Relaxed structures from a DFT study of K on Nb's site in Nb2O5 (C2/c)

They can include metastable forms and reference structures, such as a clean host or a free molecule. Learned potentials proposed many of the starting structures, and made any amorphous part.

A periodic cell (KNb19O50, charge +4, net moment 2 μB), relaxed in DD-RSH-CAM with forces of up to 0.61 eV/Å left:
70
Lattice="6.3972 -7.3394 0.0298 -7.8231 -2.4465 5.3619 -4.9713 -7.3394 -5.4214" pbc="T T T"
O -5.794 -8.113 -4.197
Nb -1.133 -13.325 -4.134
Nb -3.641 -10.787 -3.939
O -1.903 -14.914 -3.283
O -1.72 -10.162 -3.319
O -4.175 -9.391 -2.781
O 2.152 -11.831 -2.671
O -0.709 -12.515 -2.6
O -7.204 -10.067 -2.559
O -0.825 -7.574 -2.566
O -3.284 -11.88 -2.098
O 3.28 -9.352 -2.04
O -3.247 -6.969 -1.754
Nb -1.587 -5.979 -1.609
Nb -1.23 -10.959 -1.442
Nb -7.916 -8.589 -1.377
O -6.097 -7.859 -1.398
Nb 2.031 -6.114 -1.351
O 0.342 -5.487 -1.367
Nb 2.309 -10.947 -1.262
Nb -4.149 -13.158 -1.191
O -5.994 -12.888 -1.219
O 0.436 -10.306 -1.218
Nb -4.348 -8.417 -1.209
O -8.765 -12.098 -0.678
O -2.306 -9.424 -0.673
O -2.705 -14.42 -0.624
O 3.995 -7.046 -0.602
O -2.329 -4.408 -0.571
O -4.908 -10.029 -0.129
O 1.535 -7.569 -0.051
O 1.366 -2.734 -0.126
O -1.506 -12.027 -0.017
O -4.784 -5.106 0.019
O -7.844 -9.491 0.116
O -7.693 -14.672 0.195
O -1.344 -6.917 0.151
O -10.2 -10.389 0.465
O -1.122 -1.694 0.577
O -4.024 -12.589 0.663
O -3.893 -7.688 0.711
O 2.344 -5.142 0.715
K -11.653 -8.41 0.802
O -3.761 -2.703 0.757
Nb -1.94 -8.418 0.901
O -6.802 -11.693 1.255
Nb -8.66 -10.995 1.305
Nb -5.136 -11.022 1.349
O -0.289 -9.236 1.292
O -6.72 -6.775 1.307
Nb -8.464 -6.062 1.293
Nb 1.512 -8.649 1.379
Nb -4.949 -6.156 1.426
O -0.406 -4.207 1.445
Nb -2.245 -3.907 1.493
O -3.111 -9.942 1.954
O -9.4 -7.509 2.117
O -3.021 -5.425 2.175
O -5.705 -9.562 2.531
O -5.518 -4.73 2.633
O 0.463 -7.185 2.718
O -8.493 -5.011 2.721
O -1.733 -7.71 2.934
O -4.524 -7.156 3.421
O -4.686 -2.142 3.373
O -0.474 -7.903 3.463
Nb -2.899 -10.669 3.562
O -1.084 -10.365 4.076
Nb -5.707 -3.665 4.086
Nb -2.862 -6.203 4.173

A periodic cell (KNb19O50, charge +3, net moment 1 μB), relaxed in DD-RSH-CAM with forces of up to 0.19 eV/Å left:
70
Lattice="6.3972 -7.3394 0.0298 -7.8231 -2.4465 5.3619 -4.9713 -7.3394 -5.4214" pbc="T T T"
Nb -1.035 -13.427 -4.151
O -6.1 -7.972 -4.184
Nb -3.602 -10.823 -3.977
O -1.696 -10.177 -3.329
O -2.006 -14.885 -3.236
O -4.163 -9.415 -2.808
O 2.166 -11.807 -2.703
O -0.663 -12.544 -2.635
O -0.813 -7.583 -2.559
O -7.187 -10.025 -2.545
O -3.253 -11.894 -2.105
O 3.267 -9.352 -2.018
O -3.245 -6.987 -1.76
Nb -1.553 -6 -1.555
Nb -1.222 -11.008 -1.459
Nb -7.906 -8.572 -1.368
O -6.097 -7.851 -1.357
Nb 2.309 -10.954 -1.272
Nb -4.341 -8.435 -1.259
Nb 2.072 -6.083 -1.343
O 0.34 -5.497 -1.321
Nb -4.127 -13.15 -1.173
O -5.965 -12.868 -1.219
O 0.432 -10.322 -1.228
O -8.735 -12.074 -0.691
O -2.311 -9.465 -0.675
O 3.913 -6.974 -0.703
O -2.704 -14.422 -0.596
O -2.326 -4.407 -0.588
O 1.416 -2.781 -0.163
O -4.881 -10.025 -0.122
O 1.51 -7.579 -0.06
O -1.489 -12.058 -0.027
O -4.79 -5.118 -0.023
O -7.845 -9.485 0.122
O -1.373 -6.968 0.15
O -7.68 -14.656 0.154
O -1.35 -1.608 0.448
O -10.185 -10.417 0.48
O -4.001 -12.575 0.677
O -3.893 -7.69 0.713
O 2.417 -5.191 0.709
O -3.805 -2.704 0.762
K -11.715 -8.527 0.863
Nb -1.984 -8.488 0.916
O -6.763 -11.665 1.268
Nb -8.637 -11.003 1.312
O -0.317 -9.244 1.318
O -6.701 -6.757 1.333
Nb -8.468 -6.091 1.324
Nb -5.093 -10.987 1.38
Nb 1.488 -8.631 1.379
Nb -4.921 -6.14 1.409
O -0.367 -4.218 1.431
Nb -2.19 -3.801 1.463
O -3.105 -9.966 2.019
O -9.38 -7.532 2.131
O -2.997 -5.328 2.135
O -5.713 -9.521 2.528
O -5.508 -4.707 2.611
O -8.5 -5.031 2.747
O 0.445 -7.196 2.761
O -1.759 -7.68 2.916
O -4.514 -7.106 3.394
O -4.686 -2.149 3.397
O -0.519 -7.904 3.477
Nb -2.881 -10.715 3.67
Nb -2.836 -6.18 4.146
Nb -5.676 -3.668 4.082
O -7.459 -3.031 4.058

A periodic cell (KNb19O50, charge +2, net moment 2 μB), relaxed in DD-RSH-CAM with forces of up to 0.22 eV/Å left:
70
Lattice="6.3972 -7.3394 0.0298 -7.8231 -2.4465 5.3619 -4.9713 -7.3394 -5.4214" pbc="T T T"
Nb -0.738 -13.756 -4.373
Nb -3.47 -10.974 -4.084
O -5.705 -7.232 -4.054
O -1.669 -10.187 -3.371
O -1.952 -14.917 -3.312
O -4.16 -9.539 -2.799
O 1.152 -12.141 -2.651
O -7.163 -9.986 -2.72
O -0.106 -12.307 -2.649
O -0.827 -7.593 -2.609
O -3.081 -11.894 -2.118
O 3.066 -9.608 -2.091
O -3.306 -7.015 -1.863
O -4.853 -14.951 -1.669
Nb -7.872 -8.573 -1.473
Nb -4.323 -8.497 -1.357
O -6.115 -7.892 -1.392
Nb -1.591 -6.171 -1.414
O -5.945 -12.763 -1.31
Nb -1.419 -10.795 -1.34
Nb 2.023 -5.956 -1.278
O 0.294 -5.454 -1.335
O 0.379 -10.217 -1.214
Nb -4.119 -13.05 -1.106
Nb 2.144 -10.88 -1.091
O -8.778 -12.018 -0.797
O 3.908 -7.101 -0.701
O -2.552 -4.575 -0.707
O -2.615 -14.353 -0.616
O -2.426 -9.411 -0.649
O 1.431 -2.761 -0.186
O -4.913 -10.044 -0.121
O 1.423 -7.551 -0.05
O -4.965 -5.171 -0.113
O -1.495 -11.987 -0.039
O -7.847 -9.511 0.018
O -1.504 -2.304 -0.015
O -7.737 -14.555 0.051
O -1.475 -7.04 0.131
O -10.179 -10.383 0.447
O 2.392 -5.192 0.632
O -4.011 -2.787 0.61
O -4.028 -12.577 0.682
O -3.963 -7.692 0.693
K -11.504 -8.337 0.891
O -6.771 -11.661 1.248
Nb -8.621 -10.998 1.247
Nb -2.237 -8.56 1.329
Nb 1.392 -8.615 1.346
O -6.703 -6.813 1.339
Nb -8.467 -6.228 1.284
Nb -2.044 -3.756 1.298
Nb -5.109 -10.879 1.447
O -0.391 -9.154 1.384
Nb -4.922 -6.119 1.387
O -0.298 -4.333 1.423
O -3.084 -5.223 1.984
O -3.182 -10.087 2.057
O -9.404 -7.512 2.106
O -5.732 -9.523 2.605
O -5.591 -4.674 2.551
O 0.594 -7.076 2.678
O -8.505 -5.036 2.681
O -2.183 -7.565 2.795
O -4.67 -2.143 3.297
O -4.66 -7.026 3.387
Nb -2.737 -11.066 3.917
Nb -2.808 -6.128 4.046
O -1.031 -10.335 4.088
Nb -5.633 -3.661 4.053

A periodic cell (KNb19O50, charge +1, net moment 1 μB), relaxed in DD-RSH-CAM with forces of up to 0.15 eV/Å left:
70
Lattice="6.3972 -7.3394 0.0298 -7.8231 -2.4465 5.3619 -4.9713 -7.3394 -5.4214" pbc="T T T"
Nb -0.694 -13.663 -4.231
Nb -3.511 -10.977 -4.082
O -5.681 -7.216 -4.053
O -1.706 -10.154 -3.38
O -1.936 -14.923 -3.324
O -4.185 -9.558 -2.794
O -7.186 -9.988 -2.741
O -0.154 -12.304 -2.641
O 1.198 -11.992 -2.625
O -0.823 -7.579 -2.635
O -3.091 -11.916 -2.14
O 3.085 -9.597 -2.091
O -3.287 -7.04 -1.867
O -4.843 -14.965 -1.671
Nb -7.875 -8.561 -1.466
Nb -1.38 -10.835 -1.363
O -6.107 -7.917 -1.388
Nb -1.561 -6.171 -1.426
O -5.933 -12.768 -1.328
Nb -4.301 -8.51 -1.346
O 0.32 -5.479 -1.323
Nb 2.114 -10.993 -1.249
O 0.353 -10.2 -1.156
Nb 2.063 -5.981 -1.242
Nb -4.112 -13.071 -1.114
O -8.775 -12.021 -0.793
O -2.417 -9.436 -0.666
O -2.558 -4.589 -0.731
O -2.609 -14.369 -0.619
O 3.915 -7.049 -0.64
O 1.426 -2.745 -0.176
O -4.907 -10.054 -0.109
O 1.434 -7.567 -0.052
O -4.973 -5.176 -0.082
O -7.705 -14.544 0.039
O -1.518 -12.001 -0.03
O -7.844 -9.523 0.004
O -1.513 -2.282 -0.013
O -1.463 -7.051 0.118
O -10.186 -10.356 0.428
O 2.389 -5.179 0.648
O -4.018 -2.827 0.556
O -4.037 -12.591 0.681
O -3.958 -7.699 0.688
K -11.507 -8.294 0.919
Nb -8.641 -11.012 1.233
O -6.779 -11.646 1.253
Nb 1.434 -8.682 1.31
Nb -2.207 -8.576 1.31
Nb -8.469 -6.18 1.319
Nb -2.105 -3.746 1.272
O -0.375 -9.171 1.386
O -6.713 -6.808 1.356
Nb -4.926 -6.139 1.393
O -0.34 -4.319 1.38
Nb -5.11 -10.891 1.458
O -3.099 -5.229 1.985
O -3.18 -10.074 2.057
O -9.407 -7.496 2.117
O -5.71 -9.526 2.62
O -5.603 -4.685 2.569
O 0.614 -7.105 2.677
O -8.515 -5.008 2.699
O -2.171 -7.561 2.768
O -4.667 -2.154 3.281
O -4.642 -7.035 3.4
Nb -2.798 -11.005 3.957
Nb -2.808 -6.131 4.034
Nb -5.662 -3.651 4.048
O -1.054 -10.326 4.088

A periodic cell (KNb19O50), relaxed in DD-RSH-CAM with forces of up to 0.18 eV/Å left:
70
Lattice="6.3972 -7.3394 0.0298 -7.8231 -2.4465 5.3619 -4.9713 -7.3394 -5.4214" pbc="T T T"
Nb -0.699 -13.583 -4.096
Nb -3.509 -10.959 -4.071
O -5.667 -7.129 -3.944
O -1.716 -10.145 -3.354
O -1.965 -14.937 -3.26
O -4.192 -9.489 -2.796
O 2.053 -11.807 -2.735
O -7.172 -9.984 -2.593
O -0.794 -7.582 -2.575
O -0.723 -12.485 -2.549
O -3.266 -11.847 -2.071
O 3.218 -9.395 -2.013
O -3.247 -7.037 -1.792
Nb -1.219 -11.058 -1.46
Nb -7.89 -8.527 -1.384
Nb -1.536 -6.124 -1.381
Nb 2.261 -10.987 -1.289
Nb -4.302 -8.492 -1.331
O -6.109 -7.891 -1.306
O 0.371 -5.491 -1.291
O -5.96 -12.789 -1.243
O 0.421 -10.288 -1.217
Nb 2.102 -6.035 -1.218
Nb -4.141 -13.092 -1.148
O -8.726 -11.996 -0.716
O -2.376 -9.463 -0.662
O -2.685 -14.391 -0.602
O 3.93 -7.022 -0.599
O -2.428 -4.543 -0.618
O 1.426 -2.766 -0.183
O -4.864 -10.011 -0.065
O -4.873 -5.15 -0.07
O -1.513 -12.005 0.027
O 1.479 -7.581 -0.047
O -7.73 -14.513 0.131
O -7.867 -9.483 0.093
O -1.399 -7.048 0.144
O -1.477 -2.221 0.099
O -10.192 -10.404 0.485
O -4.025 -12.591 0.697
O 2.367 -5.162 0.679
K -11.455 -8.324 0.775
O -3.865 -7.668 0.769
O -3.935 -2.745 0.77
Nb -2.14 -8.741 1.065
O -6.742 -11.607 1.306
Nb -8.629 -10.997 1.3
O -0.365 -9.233 1.352
Nb 1.477 -8.63 1.393
O -6.678 -6.743 1.37
Nb -8.473 -6.13 1.377
Nb -4.888 -6.118 1.404
O -0.336 -4.27 1.435
Nb -2.114 -3.709 1.387
Nb -5.054 -10.919 1.476
O -3.103 -10.018 2.066
O -3.032 -5.254 2.065
O -9.334 -7.521 2.154
O -5.663 -9.491 2.618
O -5.527 -4.689 2.617
O 0.446 -7.152 2.77
O -8.501 -5.007 2.758
O -1.768 -7.6 2.898
O -4.496 -7.074 3.415
O -4.703 -2.118 3.396
O -0.538 -7.843 3.473
Nb -2.857 -10.97 4.057
Nb -2.85 -6.12 4.103
Nb -5.681 -3.636 4.088
O -7.44 -3.006 4.091

A periodic cell (KNb19O50, charge -1, net moment 1 μB), relaxed in DD-RSH-CAM with forces of up to 0.57 eV/Å left:
70
Lattice="6.3972 -7.3394 0.0298 -7.8231 -2.4465 5.3619 -4.9713 -7.3394 -5.4214" pbc="T T T"
Nb -3.52 -10.966 -4.056
Nb -0.734 -13.537 -4.034
O -5.697 -7.09 -3.917
O -1.724 -10.146 -3.365
O -1.93 -14.992 -3.276
O 2.017 -11.788 -2.782
O -4.193 -9.499 -2.822
O -7.146 -10.005 -2.621
O -0.791 -7.591 -2.603
O -0.783 -12.451 -2.526
O -3.29 -11.827 -2.046
O 3.206 -9.406 -1.989
O -3.241 -7.045 -1.83
O -4.843 -14.963 -1.689
Nb -1.305 -10.967 -1.386
Nb -7.84 -8.533 -1.398
Nb -1.531 -6.138 -1.398
O -5.963 -12.809 -1.254
Nb 2.234 -10.993 -1.32
Nb -4.221 -8.537 -1.316
O -6.069 -7.946 -1.296
O 0.351 -5.499 -1.288
O 0.395 -10.289 -1.197
Nb 2.102 -6.008 -1.212
Nb -4.128 -13.082 -1.049
O -8.756 -12.032 -0.781
O -2.419 -9.449 -0.67
O -2.444 -4.559 -0.659
O -2.603 -14.36 -0.599
O 3.922 -7.019 -0.613
O 1.423 -2.774 -0.174
O -4.885 -10.068 -0.069
O -4.902 -5.169 -0.117
O 1.474 -7.608 -0.049
O -7.758 -14.518 0.111
O -1.539 -11.981 0.067
O -7.855 -9.515 0.064
O -1.427 -7.063 0.131
O -1.473 -2.219 0.098
O -10.173 -10.417 0.461
O -3.937 -7.683 0.71
O 2.349 -5.191 0.693
O -3.925 -2.799 0.723
O -4.024 -12.592 0.759
K -11.464 -8.383 0.818
O -6.744 -11.634 1.312
Nb -8.615 -11.026 1.277
Nb -2.146 -8.607 1.293
O -0.346 -9.194 1.419
Nb 1.501 -8.69 1.356
O -6.681 -6.759 1.36
Nb -8.453 -6.13 1.401
Nb -4.892 -6.12 1.365
O -0.336 -4.308 1.412
Nb -2.107 -3.716 1.355
Nb -5.06 -10.891 1.506
O -3.084 -5.228 2.013
O -3.135 -10.065 2.064
O -9.341 -7.53 2.139
O -5.69 -9.483 2.618
O -5.572 -4.672 2.567
O 0.637 -7.065 2.677
O -2.174 -7.574 2.77
O -8.491 -5.022 2.793
O -4.639 -7.035 3.43
O -4.661 -2.157 3.365
Nb -2.849 -10.941 4.067
Nb -2.826 -6.173 4.056
Nb -5.657 -3.663 4.063
O -7.427 -2.984 4.091

A periodic cell (KNb19O50, charge -2), relaxed in DD-RSH-CAM with forces of up to 0.36 eV/Å left:
70
Lattice="6.3972 -7.3394 0.0298 -7.8231 -2.4465 5.3619 -4.9713 -7.3394 -5.4214" pbc="T T T"
Nb -3.53 -11.001 -4.058
Nb -0.72 -13.542 -4.046
O -5.68 -7.089 -3.933
O -1.726 -10.143 -3.372
O -1.87 -14.99 -3.27
O 2.011 -11.773 -2.755
O -4.192 -9.518 -2.816
O -7.118 -10.002 -2.615
O -0.789 -7.595 -2.6
O -0.755 -12.448 -2.541
O -3.281 -11.889 -2.097
O 3.202 -9.412 -1.986
O -3.236 -7.042 -1.845
O -4.88 -14.958 -1.487
Nb -1.331 -10.982 -1.404
Nb -7.844 -8.503 -1.366
Nb -1.53 -6.119 -1.396
O -6.015 -12.685 -1.294
Nb 2.207 -10.969 -1.295
Nb -4.216 -8.534 -1.326
O -6.05 -7.944 -1.293
O 0.35 -5.513 -1.296
O 0.366 -10.282 -1.212
Nb 2.114 -6.029 -1.241
Nb -4.208 -13.166 -1.132
O -8.77 -12.046 -0.779
O -2.432 -9.451 -0.676
O -2.457 -4.559 -0.663
O -2.487 -14.346 -0.582
O 3.928 -7.019 -0.627
O 1.429 -2.761 -0.157
O -4.886 -10.066 -0.066
O -4.915 -5.147 -0.1
O 1.474 -7.585 -0.008
O -7.735 -14.514 0.092
O -1.532 -11.958 0.072
O -7.834 -9.528 0.075
O -1.433 -7.072 0.12
O -1.476 -2.217 0.087
O -10.162 -10.411 0.467
O -4.037 -12.642 0.716
O -3.951 -7.674 0.696
O 2.37 -5.19 0.671
O -3.936 -2.754 0.755
K -11.447 -8.387 0.864
O -6.736 -11.649 1.313
Nb -8.607 -11.03 1.282
Nb -2.138 -8.604 1.285
O -0.354 -9.209 1.426
Nb 1.478 -8.625 1.43
O -6.688 -6.75 1.361
Nb -8.468 -6.138 1.365
Nb -4.896 -6.12 1.372
O -0.352 -4.299 1.377
Nb -2.132 -3.686 1.364
Nb -5.032 -10.946 1.472
O -3.142 -10.069 2.049
O -3.103 -5.216 2.011
O -9.334 -7.537 2.14
O -5.683 -9.525 2.62
O -5.58 -4.671 2.58
O -2.206 -7.559 2.74
O 0.646 -7.099 2.723
O -8.516 -5.018 2.763
O -4.656 -7.044 3.411
O -4.624 -2.164 3.384
Nb -2.845 -10.948 4.049
Nb -2.798 -6.158 4.045
Nb -5.649 -3.657 4.073
O -7.43 -2.999 4.083

A periodic cell (KNb19O50, charge -3, net moment 1 μB), relaxed in DD-RSH-CAM with forces of up to 0.19 eV/Å left:
70
Lattice="6.3972 -7.3394 0.0298 -7.8231 -2.4465 5.3619 -4.9713 -7.3394 -5.4214" pbc="T T T"
O 0.499 -14.702 -4.538
Nb -0.967 -13.378 -4.131
Nb -3.586 -10.967 -3.953
K -3.82 -6.364 -3.954
O -1.717 -14.994 -3.397
O -1.662 -10.125 -3.413
O 2.097 -11.67 -2.784
O -4.172 -9.459 -2.811
O -0.649 -12.538 -2.611
O -7.117 -10.025 -2.618
O -0.8 -7.594 -2.586
O -3.126 -11.815 -2.118
O 3.182 -9.352 -1.976
O -3.224 -7.084 -1.698
O -6.05 -12.73 -1.398
Nb -1.469 -11.017 -1.373
Nb -7.828 -8.534 -1.381
O -6.01 -7.908 -1.37
Nb 2.103 -6.087 -1.427
Nb -4.292 -13.61 -1.267
Nb 2.137 -10.919 -1.278
O 0.323 -10.329 -1.289
Nb -1.502 -6.104 -1.328
O 0.32 -5.502 -1.282
Nb -4.242 -8.557 -1.227
O -8.747 -12.03 -0.792
O 3.783 -6.979 -0.805
O -2.384 -14.365 -0.658
O -4.966 -14.995 -0.582
O -2.411 -9.475 -0.63
O -2.476 -4.579 -0.649
O 1.446 -7.637 -0.153
O -4.868 -10.077 -0.066
O -4.924 -5.142 -0.099
O 1.481 -2.721 -0.068
O -7.761 -14.559 0.076
O -1.443 -11.981 0.094
O -7.748 -9.522 0.063
O -1.512 -2.278 0.053
O -1.421 -7.069 0.186
O -10.08 -10.366 0.444
O -3.952 -12.614 0.667
O -3.956 -7.695 0.747
O 2.385 -5.212 0.668
O -3.937 -2.733 0.77
O -6.698 -11.686 1.276
Nb -8.565 -11.039 1.303
Nb -2.148 -8.613 1.325
Nb -2.207 -3.696 1.349
Nb -4.954 -11.108 1.412
O -0.354 -9.222 1.399
Nb 1.409 -8.514 1.382
O -6.732 -6.737 1.369
Nb -8.575 -6.127 1.391
Nb -4.967 -6.122 1.384
O -0.375 -4.268 1.379
O -3.108 -5.252 2.024
O -3.137 -10.092 2.057
O -9.372 -7.562 2.148
O -5.741 -9.516 2.463
O 0.867 -6.987 2.456
O -5.56 -4.663 2.594
O -2.156 -7.617 2.803
O -8.573 -5.026 2.789
O -4.681 -7.04 3.355
O -4.625 -2.112 3.377
Nb -2.773 -6.13 4.022
O -7.404 -3.027 4.021
Nb -2.855 -10.885 4.121
Nb -5.62 -3.628 4.089

A periodic cell (KNb19O50, charge -4), relaxed in DD-RSH-CAM with forces of up to 0.14 eV/Å left:
70
Lattice="6.3972 -7.3394 0.0298 -7.8231 -2.4465 5.3619 -4.9713 -7.3394 -5.4214" pbc="T T T"
O 0.489 -14.606 -4.607
Nb -0.838 -13.503 -4.178
Nb -3.538 -11.05 -4.001
K -3.819 -6.354 -3.941
O -1.658 -10.139 -3.423
O -1.819 -15.013 -3.336
O 2.122 -11.633 -2.787
O -4.157 -9.5 -2.809
O -0.608 -12.57 -2.627
O -7.121 -10.03 -2.615
O -0.802 -7.592 -2.597
O -3.123 -11.843 -2.119
O 3.193 -9.329 -1.936
O -3.225 -7.105 -1.705
O -6.05 -12.703 -1.398
Nb -1.432 -11.095 -1.424
Nb -7.829 -8.51 -1.388
O -6.003 -7.94 -1.37
Nb 2.087 -6.049 -1.396
Nb -4.312 -13.598 -1.27
Nb 2.148 -10.9 -1.269
O 0.329 -10.327 -1.29
Nb -1.521 -6.112 -1.335
O 0.3 -5.489 -1.276
Nb -4.213 -8.612 -1.248
O -8.745 -11.986 -0.811
O 3.755 -6.959 -0.78
O -2.4 -14.363 -0.654
O -2.479 -4.586 -0.656
O -4.987 -14.973 -0.562
O -2.403 -9.51 -0.632
O 1.425 -7.638 -0.145
O -4.925 -5.143 -0.117
O 1.492 -2.745 -0.083
O -4.867 -10.079 -0.035
O -7.835 -14.453 0.062
O -1.434 -11.999 0.084
O -7.772 -9.523 0.055
O -1.483 -2.304 0.051
O -1.423 -7.079 0.175
O -10.107 -10.377 0.458
O 2.381 -5.238 0.648
O -3.95 -12.594 0.691
O -3.958 -7.694 0.746
O -3.93 -2.728 0.766
O -6.697 -11.666 1.297
Nb -8.574 -11.035 1.289
Nb -2.141 -8.631 1.321
Nb -2.193 -3.691 1.35
O -0.358 -9.226 1.42
Nb 1.421 -8.493 1.401
O -6.739 -6.73 1.363
Nb -8.582 -6.102 1.41
Nb -4.968 -6.131 1.363
O -0.363 -4.276 1.375
Nb -4.95 -11.094 1.453
O -3.11 -5.245 1.993
O -3.134 -10.084 2.093
O -9.372 -7.556 2.152
O -5.739 -9.504 2.501
O 0.784 -6.971 2.456
O -5.553 -4.666 2.576
O -2.165 -7.609 2.793
O -8.57 -5.016 2.809
O -4.693 -7.024 3.344
O -4.639 -2.118 3.389
Nb -2.782 -6.112 4.001
O -7.382 -3.03 4.001
Nb -5.604 -3.637 4.081
Nb -2.824 -10.839 4.197

A periodic cell (KNb19O50, charge -3, net moment 1 μB), relaxed in DD-RSH-CAM with forces of up to 0.15 eV/Å left:
70
Lattice="6.3972 -7.3394 0.0298 -7.8231 -2.4465 5.3619 -4.9713 -7.3394 -5.4214" pbc="T T T"
O 0.479 -14.608 -4.547
Nb -0.842 -13.5 -4.155
Nb -3.515 -11.006 -4.03
K -3.8 -6.334 -3.986
O -1.678 -10.15 -3.411
O -1.872 -14.989 -3.318
O 2.102 -11.639 -2.807
O -4.153 -9.514 -2.808
O -0.631 -12.549 -2.61
O -7.132 -10.014 -2.629
O -0.802 -7.601 -2.598
O -3.162 -11.884 -2.082
O 3.198 -9.346 -1.939
O -3.23 -7.103 -1.725
O -6.024 -12.693 -1.377
Nb -1.369 -11.049 -1.4
Nb -7.84 -8.49 -1.377
O -6.009 -7.944 -1.367
Nb 2.095 -6.047 -1.381
Nb -4.24 -13.364 -1.342
Nb 2.195 -10.932 -1.281
O 0.356 -10.319 -1.263
Nb -4.218 -8.603 -1.252
Nb -1.51 -6.127 -1.343
O 0.306 -5.495 -1.278
O -8.75 -12.002 -0.815
O 3.759 -6.971 -0.762
O -4.973 -15.01 -0.65
O -2.408 -14.337 -0.655
O -2.472 -4.586 -0.657
O -2.393 -9.509 -0.645
O 1.416 -7.607 -0.087
O -4.919 -5.156 -0.127
O 1.468 -2.753 -0.123
O -4.859 -10.09 -0.037
O -7.825 -14.458 0.07
O -1.445 -11.984 0.082
O -7.792 -9.517 0.06
O -1.486 -2.311 0.057
O -1.426 -7.084 0.171
O -10.117 -10.403 0.452
O -3.983 -12.635 0.675
O -3.956 -7.699 0.739
O 2.377 -5.222 0.661
O -3.945 -2.737 0.757
O -6.704 -11.666 1.294
Nb -8.575 -11.033 1.281
Nb -2.144 -8.627 1.327
O -0.356 -9.217 1.431
Nb 1.452 -8.566 1.392
O -6.734 -6.728 1.363
Nb -8.575 -6.112 1.404
Nb -4.96 -6.129 1.359
O -0.339 -4.292 1.404
Nb -2.148 -3.708 1.362
Nb -4.96 -11.084 1.458
O -3.099 -5.244 1.994
O -3.14 -10.082 2.093
O -9.368 -7.559 2.152
O -5.739 -9.519 2.521
O 0.714 -7.018 2.605
O -5.551 -4.658 2.563
O -2.161 -7.603 2.797
O -8.575 -5.013 2.797
O -4.678 -7.026 3.356
O -4.64 -2.115 3.389
Nb -2.787 -6.126 4.011
O -7.39 -3.024 4.016
Nb -5.609 -3.633 4.062
Nb -2.827 -10.852 4.192

A periodic cell (KNb19O50, charge +4), relaxed in DD-RSH-CAM with forces of up to 0.22 eV/Å left:
70
Lattice="6.3972 -7.3394 0.0298 -7.8231 -2.4465 5.3619 -4.9713 -7.3394 -5.4214" pbc="T T T"
Nb -0.961 -13.196 -4.252
Nb -3.643 -10.761 -3.961
O -6.586 -8.075 -4.009
O -1.527 -15.08 -3.476
O -1.701 -10.162 -3.32
O -4.194 -9.352 -2.847
O 2.109 -11.839 -2.717
O -0.722 -12.536 -2.6
O -7.19 -10.1 -2.502
O -0.808 -7.593 -2.543
O -3.286 -11.852 -2.107
O 3.261 -9.379 -2.008
O -3.243 -6.985 -1.746
Nb -1.558 -5.98 -1.582
Nb -1.251 -10.992 -1.429
O -5.943 -12.861 -1.278
Nb 2.277 -10.989 -1.289
Nb -7.893 -8.612 -1.297
O -6.089 -7.862 -1.34
Nb 2.05 -6.108 -1.323
O 0.33 -5.496 -1.32
Nb -4.122 -13.152 -1.194
O 0.412 -10.322 -1.228
Nb -4.342 -8.419 -1.236
O -2.657 -14.432 -0.685
O -8.674 -12.055 -0.69
O -2.323 -9.454 -0.65
O 3.941 -6.937 -0.671
O -2.352 -4.425 -0.608
O 1.464 -2.747 -0.167
O -4.867 -10.03 -0.106
O -1.509 -12.047 0.008
O 1.53 -7.58 -0.014
O -4.824 -5.153 -0.038
O -7.598 -14.595 0.122
O -7.774 -9.486 0.185
O -1.38 -6.982 0.157
O -10.117 -10.387 0.44
O -1.603 -1.716 0.49
O -3.991 -12.599 0.666
O -3.901 -7.702 0.728
O 2.408 -5.144 0.708
O -3.913 -2.808 0.781
K -11.685 -8.541 0.867
Nb -2.038 -8.44 0.935
O -6.744 -11.672 1.286
Nb -8.608 -11.027 1.344
O -0.334 -9.319 1.281
Nb -5.069 -10.998 1.391
Nb 1.392 -8.741 1.354
O -6.714 -6.754 1.359
Nb -8.466 -6.053 1.352
Nb -4.949 -6.118 1.429
O -0.378 -4.189 1.373
Nb -2.197 -3.757 1.439
O -3.114 -9.98 2.094
O -9.393 -7.534 2.114
O -2.995 -5.354 2.114
O -5.714 -9.542 2.558
O 0.579 -7.152 2.643
O -5.498 -4.674 2.619
O -8.483 -5.043 2.799
O -1.621 -7.675 2.894
O -4.65 -2.091 3.348
O -0.378 -7.862 3.418
O -4.502 -7.107 3.406
Nb -2.915 -10.739 3.741
Nb -2.838 -6.105 4.032
Nb -5.709 -3.638 4.101
O -7.472 -3.007 4.128
